Computed values

Au$_2$Ge$_2$ScY [P3m1] by HSE06 -> mean atomic volume 19.7 Å³/atom
SiTi$_2$ [I4/mcm] by HSE06 (remark: doubtful: it includes the strain energy of another functional's geometry) -> ΔH$_f$ -0.74 eV atom⁻¹
S$_6$Sn$_2$Zr [C2/m] by r2SCAN+D3(BJ) -> mean atomic volume 23.1 Å³/atom
ordered RbSbS$_{0.5}$Te$_{1.5}$ [P1] by AK13 (remark: doubtful) -> directionally averaged hole effective mass (harmonic mean) 2.376 mₑ
Pb4SnS3Se2 [Imm2] by HSE12s+SOC (remark: doubtful: the gap is so narrow that the bands may be crossed or inverted) -> computed minimum direct band gap 0.034 eV
GeNiPtSi [Pmm2] by GGA-PBEsol -> ΔH$_f$ -0.41 eV atom⁻¹
Bi$_2$O$_7$Te$_2$ [C2/m] by GGA-PBEsol -> mean atomic volume 16.2 Å³/atom
CuPt$_2$Zn [Pmmm] by GGA-PBEsol -> ΔH$_f$ -0.36 eV atom⁻¹
ordered In$_{0.75}$Ga$_{0.25}$P$_{0.75}$Sb$_{0.25}$ [R3m] by GGA-PBEsol -> incompressibility 62 GPa
MoSi2-type Zr2Pd [I4/mmm] by EAM (force field) -> mean atomic volume 21.0 Å³/atom; vs measured: volume 19.87 Å³/atom (diffraction)
As$_2$Ga$_4$NSb [I$\bar{4}$2m], at 1.5 GPa by HSE06 -> computed minimum direct band gap 1.120 eV
F$_6$MoSr [P312] by GGA-PBEsol -> lowest Γ-point phonon frequency excluding acoustic modes (imaginary reported as negative) 42.04 1/cm